With HSE06+D3(BJ), we obtain for Bi2Te3-type In2Te3 (R-3m) (+4.5% uniaxial strain along [11-20]) a density of states within about 0.2 eV of the Fermi level of 0.177 states/eV per atom, an energy relative to the unstrained cell of 11.39 meV/atom and a uniaxial stress, positive in tension of 2.603 GPa.

With DFT (PBEsol), we obtain for cubic ErPdBi (F-43m, no. 216) a density of states within about 0.2 eV of the Fermi level of 2.849 states/eV per atom, a mean Fermi velocity of 0.715 10⁵ m/s, a spin polarisation near the Fermi level of -90.67 % and a largest spin moment on one atom of 2.598 μB.

With DFT (PBEsol), we obtain for Y2C electride (R-3m, no. 166) (under +4.5% shear between [11-20] and [1-100]) a density of states within about 0.2 eV of the Fermi level of 0.901 states/eV per atom, a mean Fermi velocity of 2.333 10⁵ m/s, an energy relative to the unstrained cell of 6.210 meV/atom and a shear stress of 2.071 GPa.

Calculations on MnCu4In (F-43m) (+3% uniaxial strain along [110], other dimensions held) with SCAN+rVV10 yield a density of states within about 0.2 eV of the Fermi level of 0.319 states/eV per atom, a spin polarisation near the Fermi level of 24.07 % and a largest spin moment on one atom of 4.191 μB. When unstrained MnCu4In (P63mc) is measured, the ordered moment is 4.5 μB (for Mn, at 22 K, by neutron diffraction).

Calculations on tetragonal YPd2Ge2 (I4/mmm, no. 139) with vdW-DF3-opt1 yield a density of states within about 0.2 eV of the Fermi level of 0.520 states/eV per atom.

Calculations on tetragonal Fe4Ga3 (I4/mmm, no. 139) (constrained to the Fe4Al3 lattice) with BLYP yield a density of states within about 0.2 eV of the Fermi level of 0.578 states/eV per atom, a spin polarisation near the Fermi level of -20.77 % and a largest spin moment on one atom of 2.244 μB.

Calculations on tetragonal Mg3SnS4 (P4/mmm, no. 123) (under +1.8% shear between [100] and [001]) with r2SCAN meta-GGA yield a density of states within about 0.2 eV of the Fermi level of 0.018 states/eV per atom, an energy relative to the unstrained cell of 0.762 meV/atom and a shear stress of 0.690 GPa.

Calculations on RhZn (Pm-3m) with DFT-LDA yield a density of states within about 0.2 eV of the Fermi level of 0.766 states/eV per atom, a mean Fermi velocity of 4.787 10⁵ m/s, a Drude plasma energy (mean over directions) of 7.276 eV and a resistivity times mean free path, ρλ (mean over directions) of 7.145 10⁻¹⁶ Ω m².

Calculations on cubic RuAl3 (Pm-3n, no. 223) with SCAN yield a density of states within about 0.2 eV of the Fermi level of 0.343 states/eV per atom.

Calculations on orthorhombic Mg2CuZnO4 (Pmm2, no. 25) with r2SCAN+rVV10 yield a density of states within about 0.2 eV of the Fermi level of 0.095 states/eV per atom.

With HSE06 hybrid DFT, we obtain for hexagonal ScCuIn (P63/mmc, no. 194) a density of states within about 0.2 eV of the Fermi level of 0.450 states/eV per atom, a shear modulus (Hill average) of 50.93 GPa, a Young's modulus (Hill average) of 126.9 GPa, a Poisson's ratio (Hill average) of 0.246, a longitudinal speed of sound in a polycrystal of 4.825 km/s and a transverse speed of sound in a polycrystal of 2.802 km/s.

Calculations on orthorhombic BaGaSi (Pmmm, no. 47) with HSE12+SOC yield a density of states within about 0.2 eV of the Fermi level of 0.323 states/eV per atom.

Calculations on tetragonal Ta5Fe (P4/mmm, no. 123) ((100) biaxial strain, ε = -1.2%) with mBEEF yield a density of states within about 0.2 eV of the Fermi level of 0.907 states/eV per atom, a spin polarisation near the Fermi level of 7.22 % and a largest spin moment on one atom of 1.602 μB.

Calculations on hexagonal Pd3In (P63/mmc, no. 194) with DFT-LDA yield a density of states within about 0.2 eV of the Fermi level of 0.853 states/eV per atom.

With v2-sregTM, we obtain for hexagonal YZrPt4Al2 (P-6m2, no. 187) a density of states within about 0.2 eV of the Fermi level of 0.568 states/eV per atom.

With r2SCAN-L, we obtain for hexagonal Ta4AuC2As (P-6m2, no. 187) a density of states within about 0.2 eV of the Fermi level of 0.336 states/eV per atom.